| formula | space group | case | theory | volume [A^3/atom] | measured |
|---|---|---|---|---|---|
| AlB5N6 | P-6m2 | - | PBE+D3(BJ) | 10.2 | - |
| O5 Ta1 V1 | P2₁/m, No. 11 | under 8 GPa pressure | PET-OMat-S (machine-learned potential) | 12.7 | O5 Ta1 V1 (Pnma) at ambient pressure: volume 16.19 Å³/atom (diffraction) |